First-principles data

PET-MAD-S 1.6 (machine-learned potential) predicts that tetragonal TaMo₈ in No. 139 has a formation enthalpy of -0.06 eV/atom.
PET-OMat-S (machine-learned potential) gives tetragonal Sc₅RuPd₄ in No. 123 a V/N of 17.9 Å³/atom.
GGA-PBEsol predicts that a monoclinic Au₈Ga₂Sb(110) slab in No. 12 (7.5 Å film) (remark: doubtful: the cells may differ in a second way, such as a distortion that only some of them made, so their differences needn't come from the stated change) has a surface energy of 0.72 J/m^2.
GGA-PBEsol gives rhombohedral ordered In₀.₂Al₀.₈As₀.₂Sb₀.₈ in No. 160 a lowest zone-center optical phonon frequency (negative if imaginary) of 29.75 cm-1.
DD-PBE0 gives In2Al3P5 in Cm a calculated widest band gap in the vicinity of the Fermi level of 2.009 eV and a calculated HOMO-LUMO energy gap ΔEHL of 2.009 eV.
GGA-PBEsol predicts that tetragonal MgZr₂In in No. 139 has a lowest zone-center optical phonon frequency (negative if imaginary) of 115.2 cm-1.
BEEF-vdW gives orthorhombic Ca₂NiCuSn₄ in No. 38 a DOS within ~0.2 eV of EF of 0.383 states/eV per atom.
GGA-PBEsol gives an orthorhombic Fe₅Ir(010) slab in No. 65 (4.3 Å film) a DOS within ~0.2 eV of EF of 1.387 states/eV per atom, an electron spin polarization in an energy window around EF of -73.24 % and a highest spin moment of any atom of 3.011 μ_B.
GGA-PBEsol predicts that monoclinic Pd₂Cu₂Sn in No. 12 has a V/N of 14.5 Å³/atom.
GGA-PBEsol gives monoclinic Y₃Pt₂Ni in No. 11 a formation enthalpy of -0.96 eV/atom.
GGA-PBEsol gives a monoclinic Pd₃AgTe(010) slab in No. 11 (7.1 Å film) a calculated energy gap of 0.00 eV.
DFT-LDA predicts that a 2D slab of rhombohedral InAlSe₃ in No. 160 (1 layer) has a formation enthalpy of -0.62 eV/atom.
DFT-LDA gives Sn_{Ge} in tetragonal FeAlGe in No. 107 (1 in 9) a DOS within ~0.4 eV of EF of 0.383 states/eV per atom, an electron spin polarization in an energy window around EF of 5.16 %, a total spin magnetic moment of the cell of 8.819 μ_B and a highest spin moment of any atom of 1.111 μ_B.
r²SCAN predicts that hexagonal Nb₆CuP₂ in No. 189 has a formation enthalpy of -0.49 eV/atom.
HSE gives V substituting for Be (next to 4 Te) in Be2Hg2STe3 in Pmm2 (1 in 8) a calculated widest band gap in the vicinity of the Fermi level of 0.848 eV, a calculated HOMO-LUMO energy gap ΔEHL of 0.848 eV, a total spin magnetic moment of the cell of 3 μ_B and a highest spin moment of any atom of 2.656 μ_B.
N12 predicts that hexagonal Ti₄AlSiC₂ in No. 187 (remark: doubtful: it includes the strain energy of another functional's geometry) has a formation enthalpy of -0.81 eV/atom.
r²SCAN gives neutral V_{Ga} in tetragonal BaIr₂GaSn in No. 129 (30-atom cell) an average nearest-neighbor outward relaxation at the defect site of 0.177 Å and a maximum atomic displacement in the host lattice of 0.186 Å.
GGA-PBEsol gives the (100) surface of Fe3RhPd2 in Cmmm (5.7 Å film) an electron work function of 4.80 eV.
MACE-MPA-0 (machine-learned potential) gives a neutral Se-on-Te antisite in a sheet of CuBiSeTe (32-atom cell, from the pure elements) a defect formation enthalpy ΔHf of -0.23 eV.
GAM gives a tetragonal ScTiTaO₆(100) slab in No. 102 (7.1 Å film) an IP of 7.67 eV.
DFT-LDA gives a (111)-oriented slab of Ir₆Al₂B (about 9 Å thick (on the ordered crystal's own axes)) an electron work function of 5.69 eV.
In the lab, SrGd2O4 (Pnma) shows an ordered moment of 6.8 μB (for Gd, 1.6 K, powder neutron diffraction). HSE gives cubic SrGd₂O₄ in No. 227 a calculated widest band gap in the vicinity of the Fermi level of 4.910 eV, a calculated HOMO-LUMO energy gap ΔEHL of 4.910 eV and a highest spin moment of any atom of 6.840 μ_B.
GGA-PBEsol gives tetragonal Ti₄VIr₃ in No. 139 a bulk modulus B0 of 228 GPa.
HSE predicts that neutral V_{Sb} in tetragonal sodium tetrathioantimonate (32-atom cell) has an average nearest-neighbor outward relaxation at the defect site of -0.741 Å and a maximum atomic displacement in the host lattice of 0.869 Å.